- Ga1 Ni2 Si3 (P-4m2): DFT-r2SCAN atomic volume 13 Å3/atom
- Ca7 La1 O32 Sb1 W7 (111) (P-4): DFT-r2SCAN specific surface energy 0.8 J/m^2
- Li3AlP2 (Cmce), (221) surface: r2SCAN+rVV10 specific surface energy 0.7 J/m^2
- P2 Se6 Zn9 (Imm2): r2SCAN+rVV10 E$_f$ -0.6 eV/atom
- La2 O7 Pd2 (Fd-3m): DFT-r2SCAN atomic volume 13 Å3/atom
- CsDyTe2 (R-3m): DFT-HSE06 (remark: 4f moments left out) magnetic moment 0.0 Bohr magnetons per atom
- Co2 Ir1 (P-3m1): DFT-r2SCAN atomic volume 12 Å3/atom
- Cu2 Mg1 Na2 Se6 Si2 (C2): the study of doping limits (r2SCAN+rVV10, against HSE06's band edges) VBM-referenced Fermi energy at the hole-doping limit 0.67 eV, n-type doping limit below the CBM 1.51 eV, doping limit (lesser of n-type and p-type) 0.67 eV
- Hf1 Re4 Y1 (P6$_3$mc): DFT-r2SCAN atomic volume 18 Å3/atom
- Ca4Re25 (I-43m): DFT-r2SCAN atomic volume 16 Å3/atom
- BeGaAsTe (P2221): r2SCAN+rVV10 E$_f$ -0.4 eV/atom
- Hf3 N2 O3 (Cmcm): DFT-r2SCAN magnetic moment 0.0 Bohr magnetons per atom
- Pt2 Ru1 (P6$_3$/mmc): r2SCAN+rVV10 shear elastic modulus 106 GPa, E 285 GPa
- Ni5O8 (R-3m): r2SCAN+U+rVV10 shear elastic modulus 77 GPa, E 193 GPa
- As1 Ge1 (P6$_3$/mmc): DFT-HSE06 calculated band gap 0.6 eV; vs observed: As1 Ge1 (monoclinic layered, C2/m): band gap 0.8 eV (single crystal, 77 K, scanning tunnelling spectroscopy)
- Co5 Ni7 Si12 Zn1 (Pmm2): DFT-r2SCAN maximum magnetic moment on an individual atom 0.65 Bohr magnetons, saturation magnetic polarisation J$_s$ 0.07 T, abs(P(E$_F$)) 24 %, FM stabilisation energy against the most favourable competing order 16 meV per magnetic atom
- calcite-type InBO$_3$ (R-3c): DFT-HSE06 calculated smallest valence-to-conduction band separation at the same k-point 5.19 eV, bandgap calculated with spin–orbit coupling (SOC) 4.70 eV; vs observed: band gap 5.4 eV (powder)
- In4 Mg3 (061) (Cmmm): r2SCAN+rVV10 specific surface energy 0.7 J/m^2
- Ag1 Cu1 Sn1 Te4 Zn1 (103) (I-4): r2SCAN+rVV10 specific surface energy 0.5 J/m^2
- Ca1 Na1 O4 P1 (Pnma): PBEsol ΔSCF, scaled to measurement estimated lowest 4f→5d absorption energy of Ce³⁺ 3.78 eV
- NiAl6TiO12 (R3c), (01-12) surface: DFT-r2SCAN (remark: may be polar) specific surface energy 1.9 J/m^2
- Al1 Te1 (R-3m): vdW-DF-cx magnetic moment 0.0 Bohr magnetons per atom
- rock-salt LiBr (Fm-3m), (311) surface: r2SCAN+rVV10 specific surface energy 0.4 J/m^2
- As1 Ga1 Ni5 Zn3 (31-2) (Cm): DFT-r2SCAN (remark: on the second side of (31−2), next to Ni, at a higher saddle than the lowest, with the bond at 1.14 Å) r²SCAN transition state energy for dissociative chemisorption of H$_2$ -0.01 eV
- Gd2 Ir1 O6 (P2/c): DFT-r2SCAN atomic volume 13 Å3/atom
- Cu1 In1 Nd2 S5 (Pnma): DFT-r2SCAN crystal density 5.53 g/cm^3, E$_{compound}$ − E$_{competing}$ phases -9 meV atom⁻¹
- GdBO3 (C2/c): DFT-r2SCAN crystal density 6.34 g/cm^3, E$_{compound}$ − E$_{competing}$ phases -76 meV atom⁻¹, cohesive energy 7.06 eV/atom
- Ga1 Li1 Te2 (P-4m2): r2SCAN+rVV10 shear elastic modulus 14 GPa, E 38 GPa
- Cs1 Hf4 Se2 Ta2 Te2 (P-4m2): r2SCAN+rVV10 crystal density 9.07 g/cm^3, cohesive energy 5.83 eV/atom, D(E$_F$) 0.361 per eV per atom
- BaB2O4 (P21/c): DFT-HSE06 calculated smallest valence-to-conduction band separation at the same k-point 6.79 eV
- monoclinic Dy2O3 (C2/m): TASK (remark: 4f levels left out) calculated direct–fundamental bandgap difference (TASK) 0.18 eV
- B1 Ca2 Rh6 (Fm-3m): DFT-PBEsol crystal density 8.92 g/cm^3, E$_{compound}$ − E$_{competing}$ phases 100 meV atom⁻¹, D(E$_F$) 0.70 per eV per atom